{"formula": "AgAuPdSb", "sg": "R-3m", "case": "under 5 GPa pressure", "xc": "PET-OMAD-S (machine-learned potential)", "V/N [Å³/atom]": 17}
{"formula": "HNa2O4P", "sg": "P2_1", "case": "-0.5% uniaxial strain parallel to [010]", "xc": "DFT (r2SCAN)", "V/N [Å³/atom]": 11}
{"formula": "Hf2NbTe8Zr", "sg": "P-3m1", "xc": "PBE+D3(BJ)", "V/N [Å³/atom]": 27}
{"formula": "RbC8", "sg": "P6/mmm", "case": "+2% uniaxial strain along [0001]", "xc": "DFT-LDA", "V/N [Å³/atom]": 13}
{"formula": "Mn2NiO3", "sg": "P-3m1", "case": "-0.8% uniaxial strain parallel to [0001]", "xc": "CHGNet 0.3.0 (machine-learned potential)", "V/N [Å³/atom]": 11}
{"formula": "PbSSe2Zn2", "sg": "P-3m1", "xc": "DFT (PBEsol)", "V/N [Å³/atom]": 20}
{"formula": "GeO4Zr", "sg": "P-4m2", "experiment": "GeO4Zr (I41/a): volume 10.41 Å³/atom (diffraction)", "xc": "SevenNet-0 (machine-learned potential)", "V/N [Å³/atom]": 11}
{"formula": "EuGe4Pd4Y3", "sg": "Pmmn", "xc": "PBE+U", "V/N [Å³/atom]": 20}